Calculated properties

- anti-ThCr2Si2-type La2BiO2: r2SCAN meta-GGA (remark: doubtful: it includes the strain energy of another functional's geometry) formation energy -2.98 eV/atom
- vacancy-ordered double perovskite Rb2PtCl6: DFT (PBEsol) mean electronic relative permittivity 3.355, long-wavelength refractive index (mean over directions) 1.832, birefringence (extraordinary less ordinary index) 0.000 [expt.: refractive index = 1.817 (powder, at 589 nm, grain immersion in white light)]
- Ge2Si5C [I-4], neutral Li interstitial, 32-atom cell, from the pure elements: DFT (PBEsol) (remark: doubtful: it includes the strain energy of another functional's geometry) formation energy 0.27 eV
- ordered Mg0.5Zn0.5Te [No. 160]: PBE+D4 volume 31.0 Å³/atom
- ordered In0.5Ga0.5P0.5Sb0.5 [No. 156], (11-20) surface plane, 8.5 Å film: DFT (PBE) ionization potential 4.84 eV
- ordered InGa0.5Al0.5Se1.5S1.5 [No. 1]: DFT (PBE) mean distance from S to its 4 nearest neighbours 2.611 Å
- Si, (111) surface plane, 15.7 Å film, hydrogen-capped: DFT (PBEsol) electron affinity 3.73 eV
- In4Ga2AsP5 [No. 8]: DFT (PBEsol) (remark: doubtful: it relaxed to a cell whose proportions differ from the given one's by over 8%) electron effective mass 0.05 m_e